DFT results

We ran rev-vdW-DF2 on Ge$_{2}$Sc$_{2}$Te$_{5}$ in R3m, No. 160 and found that its ρ is 5.591 g/cc, its average nearest-neighbor distance is 2.842 Å, its length of lattice vector a is 4.086 Å, its lattice constant c is 53.81 Å and its average nearest-neighbor distance at the 6-coordinate Sc site is 2.928 Å.

When Hg2O in Pn-3m (at 1 GPa) is calculated with DFT-r2SCAN (remark: doubtful), the N(E) within ~0.2 eV of E$_{F}$ is 0.245 states/eV per atom.

We ran DFT (LDA) on zircon-type yttrium orthovanadate (ε_[110] = +3%, uniaxial) and found that its calculated energy band gap is 2.71 eV. Experimentally, unstrained YVO4 (I41/amd) has an optical gap of 4.0 eV (absorption edge, approximate).

We ran HSE06@PBE on GeSi$_{3}$O$_{8}$ in C2/m, No. 12 (ε = +2% along [001], all other strain components zero) and found that its calculated energy band gap is 5.98 eV.

When Pb$_{2}$GeSTe$_{2}$ in P3m1, No. 156 is calculated with PET-MAD-S 1.6 (machine-learned potential), the Hill shear modulus is 16.22 GPa, the E$_{Hill}$ is 41.23 GPa, the single-crystal elastic constant C11 is 65.20 GPa, the single-crystal elastic constant C12 is 20.56 GPa, the single-crystal elastic constant C13 is 20.88 GPa and the single-crystal elastic constant C33 is 31.85 GPa.

We ran vdW-DF2 on carbon (C) in R$\bar{3}$m, No. 166 (biaxial ε$_{∥}$ = +2.4%, (0001) plane) and found that its volume is 9.6 Å³/atom. Measurements on unstrained C (Fd-3m) find a volume of 5.67 Å³/atom (293 K, diffraction).

We ran DFT-PBEsol on BaSrTi2O6 in Cm (+0.8% biaxial strain in the (010) plane) and found that its strain energy is 1.200 meV per atom and its average in-plane stress (tensile positive) is 2.218 GPa.

We ran DFT (LDA) on rhenium molybdenum oxide (Re$_{3}$MoO$_{12}$) in Cmmm, No. 65 and found that its ΔE$_{f}$ is -2.03 eV per atom.

We ran PET-MAD-S 1.6 (machine-learned potential) on TaNbO5 in Pmn21 (+2.4% biaxial strain in the (001) plane) and found that its strain energy is 11.06 meV per atom and its average in-plane stress (tensile positive) is 4.951 GPa.

When SnO in Pmn21 (+1% uniaxial strain along [001]) is calculated with PBEsol+D3(BJ) (remark: doubtful: it relaxed to a cell whose proportions differ from the given one's by over 8%), the lowest q = 0 optical phonon frequency ν$_{opt}$ (minus sign if imaginary) is 84.74 1/cm.

When gold dioxide (AuO$_{2}$) in R$\bar{3}$m, No. 166 is calculated with DFT-r2SCAN, the N(E) within ~0.2 eV of E$_{F}$ is 0.731 states/eV per atom and the mean Fermi velocity ⟨v$_{F}$⟩ is 2.431 10⁵ m/s.

When HgZnSeTe in P3m1, No. 156 is calculated with DFT-PBEsol, the lowest q = 0 optical phonon frequency ν$_{opt}$ (minus sign if imaginary) is 25.03 1/cm.

We ran DFT-PBEsol on Sr2RuSnO6 in I4/m (at 2.5 GPa) and found that its length of lattice vector a is 5.549 Å, its lattice constant c is 8.077 Å, its ρ is 6.558 g/cc and its average nearest-neighbor distance is 2.096 Å.

We ran DFT-PBE on tetragonal molybdenum dioxide (ε_[110] = -1%, uniaxial) and found that its volume is 11.5 Å³/atom. In experiments on unstrained MoO2 (P42/mnm), the volume is 11.02 Å³/atom (diffraction).

We ran SevenNet-l3i5 (machine-learned potential) on manganese tin carbide (Mn$_{3}$SnC) in Pm$\bar{3}$m, No. 221 and found that its ΔE$_{f}$ is -0.09 eV per atom.

When spinel CuRh$_{4}$FeS$_{8}$ is calculated with DFT (LDA), the net spin moment is 0.27 Bohr magnetons per atom.

When delta-MoN in P63mc is calculated with DFT-r2SCAN, the ρ is 9.091 g/cc, the average nearest-neighbor distance is 2.142 Å, the length of lattice vector a is 5.734 Å, the lattice constant c is 5.642 Å and the closest interatomic contact involving molybdenum is 2.130 Å. Measurements on MoN (P63mc) find a = 5.725, c = 5.608 Å (hexagonal, superstructure cell with doubled axes). Measurements on MoN (phase not stated) find a density of 9180 kg/m³.

When intermetallic Er$_{10}$NiAl$_{3}$ in P6$_{3}$/mmc, No. 194 is calculated with DFT-PBE, the volume is 25.9 Å³/atom.

When wurtzite lithium fluoride in P6$_{3}$mc, No. 186 (biaxial ε$_{∥}$ = -2%, (11$\bar{2}$0) plane) is calculated with DFT-PBEsol, the strain energy is 2.083 meV per atom and the average in-plane stress (tensile positive) is -1.175 GPa.

We ran r²SCAN+rVV10 on lead mercury sulfide (PbHgS$_{2}$) in R3m, No. 160 (remark: without LO-TO splitting) and found that its ω$_{max}$(Γ) is 316 1/cm.

We ran DFT-r2SCAN on SrPbZrTiO6 in P4mm and found that its calculated energy band gap is 2.19 eV.

When a nanosheet of MnFeP$_{2}$Se$_{6}$ is calculated with DFT-HSE06 (remark: doubtful: this k-mesh is coarse for a metal), the work function φ is 5.02 eV.

When cobalt nickel silicide (Co$_{3}$Ni$_{5}$Si$_{8}$) in Pm, No. 6 is calculated with DFT-PBE, the volume is 12.0 Å³/atom.

We ran RPBE on beta-silicon nitride (at p = 5 GPa) and found that its volume is 10.5 Å³/atom. Experimentally, Si3N4 (P63/m) at ambient pressure has a volume of 10.40 Å³/atom (295 K, diffraction).